According to PET-MAD-S 1.6+D3(BJ) (machine-learned potential), Sb4S3Se3 (space group Pm) has a G_H of 13.33 GPa, a modulus of elasticity (Hill average) of 33.27 GPa and a Poisson's ratio (Hill) of 0.248.
According to PET-MAD-S 1.6 (machine-learned potential), monoclinic InAuS3 (space group Cc) has a G_H of 16.07 GPa, a modulus of elasticity (Hill average) of 39.50 GPa, a Poisson's ratio (Hill) of 0.229, a polycrystalline longitudinal elastic wave velocity v_l of 2.856 km/s, a transverse elastic wave velocity in the polycrystal of 1.693 km/s and a Debye temperature (elastic) of 193.1 K.
According to PBEsol, Cu3Pt (space group Pm-3m) has a G_H of 62.11 GPa, a modulus of elasticity (Hill average) of 168.6 GPa, an alloy formation energy referenced to the Fm-3m phases of copper and platinum of -130.6 meV atom⁻¹, a Poisson's ratio (Hill) of 0.357, a polycrystalline longitudinal elastic wave velocity v_l of 4.645 km/s and a transverse elastic wave velocity in the polycrystal of 2.189 km/s.
At the GFN1-xTB (tight binding) level, zinc-blende InP shows a G_H of 23.21 GPa, a modulus of elasticity (Hill average) of 62.52 GPa, an elastic stiffness c11 of 88.91 GPa, an elastic stiffness c12 of 57.63 GPa, an elastic stiffness c44 of 30.24 GPa and a Poisson's ratio (Hill) of 0.347. When it is measured, the shear modulus is 34.3 GPa (isotropic average of measured elastic constants), the Young's modulus is 89 GPa, the C11 is 101 GPa, the C12 is 57.6 GPa (cubic ZnS structure), the C44 is 45.6 GPa and the Poisson's ratio is 0.37 (zincblende, single crystal, 300 K, stress and strain within (111) plane, derived from measured elastic constants, ultrasound velocity).
At the PBE level, Ta2Nb2AsP3 (space group Cm) shows a G_H of 106.5 GPa, a modulus of elasticity (Hill average) of 269.0 GPa and a Poisson's ratio (Hill) of 0.263.
At the MACE-MPA-0 (machine-learned potential) level, In2AlGaAsSb3 (space group Amm2) shows a G_H of 21.04 GPa, a modulus of elasticity (Hill average) of 54.82 GPa, a maximum zone-centre phonon frequency ω_max of the modelled cell of 301.5 cm⁻¹, a mixing energy relative to In2Ga2AsSb3 and In2Al2AsSb3 in the Amm2 structure of 6.996 meV atom⁻¹, a Poisson's ratio (Hill) of 0.302 and an empirically predicted hardness H_V of 3.178 GPa.
According to MACE-MPA-0 (machine-learned potential), Si3GeO8 (space group C2) has a G_H of 33.62 GPa, a modulus of elasticity (Hill average) of 59.71 GPa and a mixing energy relative to SiO2 and GeO2 in the P41212 structure of 3.986 meV atom⁻¹.
According to PET-OMat-S (machine-learned potential), monoclinic ordered Cd0.2Zn0.8Te0.3S0.3Se0.4 (space group Pm) has a G_H of 22.90 GPa, a modulus of elasticity (Hill average) of 59.68 GPa, a maximum zone-centre phonon frequency ω_max of the modelled cell of 285.8 cm⁻¹, a mixing energy relative to CdZn4S3Se2 and CdZn4Te3Se2 in the Cm structure of 8.525 meV atom⁻¹, a Poisson's ratio (Hill) of 0.303 and a polycrystalline longitudinal elastic wave velocity v_l of 4.008 km/s.
At the SevenNet-0+D3(BJ) (machine-learned potential) level, trigonal Al6AsP2Sb3 (space group P31m) shows a G_H of 22.39 GPa, a modulus of elasticity (Hill average) of 60.41 GPa, a maximum zone-centre phonon frequency ω_max of the modelled cell of 405.9 cm⁻¹ and a mixing energy relative to Al2AsSb and Al2PSb in the P3m1 structure of -0.424 meV atom⁻¹.
According to PET-OMAD-S (machine-learned potential), orthorhombic MgAlInS4 (space group Imma) has a G_H of 26.23 GPa, a modulus of elasticity (Hill average) of 70.28 GPa, a maximum zone-centre phonon frequency ω_max of the modelled cell of 376.0 cm⁻¹ and a mixing energy relative to MgIn2S4 and MgAl2S4 in the Fd-3m structure of 14.57 meV atom⁻¹.
According to MACE-MPA-0 (machine-learned potential), RuMnO4 (space group Cmmm) has a G_H of 36.07 GPa, a modulus of elasticity (Hill average) of 97.03 GPa, a Poisson's ratio (Hill) of 0.345, a polycrystalline longitudinal elastic wave velocity v_l of 5.237 km/s, a transverse elastic wave velocity in the polycrystal of 2.548 km/s and a Debye temperature (elastic) of 383.7 K.
At the PET-MAD-S 1.6 (machine-learned potential) level, SnGe3Te4 (space group Pm-3m) shows a G_H of 30.66 GPa and a modulus of elasticity (Hill average) of 74.73 GPa. Experimentally, SnGe3Te4 (alloy, R3m) has a shear modulus of 16.5 GPa (resonant ultrasound spectroscopy at room temperature) and a Young's modulus of 42.9 GPa (resonant ultrasound spectroscopy at room temperature).
According to PET-MAD-S 1.6 (machine-learned potential), monoclinic Tl3AsSeS2 (space group Cm) has a G_H of 6.94 GPa, a modulus of elasticity (Hill average) of 18.42 GPa, a maximum zone-centre phonon frequency ω_max of the modelled cell of 342.6 cm⁻¹, a Poisson's ratio (Hill) of 0.327, a polycrystalline longitudinal elastic wave velocity v_l of 1.980 km/s and a transverse elastic wave velocity in the polycrystal of 1.004 km/s.
According to PET-OMat-S+D3(BJ) (machine-learned potential), triclinic YTaBr7Cl (space group P1) has a G_H of 5.02 GPa, a modulus of elasticity (Hill average) of 13.11 GPa, a maximum zone-centre phonon frequency ω_max of the modelled cell of 293.2 cm⁻¹, a mixing energy relative to YTaCl8 and YTaBr8 in the P2 structure of -0.055 meV atom⁻¹ and a Poisson's ratio (Hill) of 0.305.
At the PET-MAD-S 1.6 (machine-learned potential) level, In3GaSb4 (space group P-43m) shows a G_H of 21.94 GPa, a modulus of elasticity (Hill average) of 56.39 GPa, a maximum zone-centre phonon frequency ω_max of the modelled cell of 192.5 cm⁻¹, a mixing energy relative to InSb and GaSb in the F-43m structure of 14.09 meV atom⁻¹, a Poisson's ratio (Hill) of 0.285 and an empirically predicted hardness H_V of 3.313 GPa.
According to PBEsol, tetragonal ordered Mg0.5Zn0.5O (space group P-4m2) has a G_H of 42.32 GPa, a modulus of elasticity (Hill average) of 114.7 GPa, an elastic stiffness c11 of 215.0 GPa, an elastic stiffness c12 of 70.70 GPa, an elastic stiffness c13 of 118.9 GPa and an elastic stiffness c33 of 148.8 GPa.